Computed values

## NiAs-type TiSe
HSE results
volume: 17 Å³/atom
experiment: volume 17.06 Å³/atom (diffraction)

## BaAg2SiS3Se (space group Cmm2)
MACE-MPA-0 (machine-learned potential) results
volume: 24 Å³/atom

## Zr2Ag2Tl3Sn (space group Fmmm)
GGA-PBEsol results
volume: 21 Å³/atom

## AgInTeSe (space group Pc), P1 atomic arrangement with 50% mixed pairs
r²SCAN results
volume: 31 Å³/atom

## Sr2TcO4 (space group I4/mmm)
MACE-MPA-0 (machine-learned potential) results
volume: 14 Å³/atom

## LaZn2GeC (space group Cmcm), +1.6% biaxial strain in the (001) plane
r²SCAN results
volume: 18 Å³/atom

## ReSSe (space group R3m)
rev-vdW-DF2 results
volume: 19 Å³/atom

## AlInN2 (space group P3m1)
GGA-PBEsol results
volume: 13 Å³/atom

## Mo2GaC MAX phase (space group P63/mmc)
TM results
volume: 13 Å³/atom

## PuTl3 (space group Pm-3m), +1.5% isotropic strain within the (111) plane
LDA results
volume: 25 Å³/atom

## L12 PtNi3
MACE-MPA-0 (machine-learned potential) results
volume: 12 Å³/atom

## C6H5FN2 (space group P-1)
rVV10 results
volume: 10 Å³/atom

## MgZnCo4S8 (space group F-43m), -2% biaxial strain in the (111) plane
HSE results
volume: 16 Å³/atom

## ZrPt4Se8Te2 (space group P3m1)
rVV10 results
volume: 24 Å³/atom

## wurtzite HgTe
r²SCAN results
volume: 36 Å³/atom
experiment: HgTe (F-43m): volume 33.70 Å³/atom (diffraction)

## SrCu3O4 (space group Cmmm)
r²SCAN results
volume: 13 Å³/atom

## Co2Ga2Ge (space group P-3m1), -2% biaxial strain in the (0001) plane
N12 results
volume: 13 Å³/atom

## CoB2O4 (space group C2/c), parallel spin configuration
GGA-PBEsol results
volume: 8 Å³/atom

## HgZn2Te3 (space group Imm2)
PET-OMAD-S (machine-learned potential) results
volume: 30 Å³/atom

## TiV5Ge2 (space group P-4m2), at 12 GPa
r²SCAN results
volume: 13 Å³/atom

## Bi4Se3 (space group C2/m)
optPBE-vdW results
volume: 33 Å³/atom
experiment: Bi4Se3 (R-3m): volume 30.08 Å³/atom (diffraction)

## GeSiC3 (space group Imm2), 5 GPa
PET-OMat-S (machine-learned potential) results
volume: 10 Å³/atom

## CsBrCl2 (space group P63/mmc), +3% isotropic strain within the (0001) plane
HSE results
volume: 53 Å³/atom

## Pb2Cd3SeTe4 (space group I4mm), 3 GPa
GGA-PBEsol results
volume: 27 Å³/atom

## RbLiGeF6 (space group P312)
SevenNet-l3i5 (machine-learned potential) results
volume: 16 Å³/atom

## PdCo6Au2In3 (space group P3m1)
GGA-PBEsol results
volume: 15 Å³/atom

## Ag2HgGeTe2S2 (space group C2)
GGA-PBEsol results
volume: 27 Å³/atom

## Ga2Se3S2 (space group Cm)
rev-vdW-DF2 results
volume: 23 Å³/atom

## Ti5Co2 (space group C2/c), 10 GPa
r²SCAN results
remark: doubtful: the cell's symmetry or starting geometry may have kept it from a lower structure
volume: 14 Å³/atom

## CdHgSTe (space group P3m1)
r²SCAN results
volume: 30 Å³/atom

## Mg4La4CdAg3In4 (space group P-43m)
r2SCAN+SOC results
volume: 25 Å³/atom

## V2MoSi2 (space group P4/mbm)
HSE results
volume: 13 Å³/atom